Simulation summary

Formula; Symmetry; Case; experiment; Functional; Average volume per atom [Å³/atom]
Ga₆P₅As; P3m1, trigonal; -; -; GFN1-xTB (tight binding); 22.7
Pd3PtGe2Si2; Pm; -0.5% uniaxial strain along [100]; -; PBE; 15.9
SiGe; P6̄m2, hexagonal; -; -; r2SCAN; 21.3
anatase titanium dioxide; -; -1.5% biaxial strain parallel to (100); unstrained TiO2 (I41/amd): volume = 11.35 Å³/atom (298 K, diffraction); Buckingham (force field); 11.1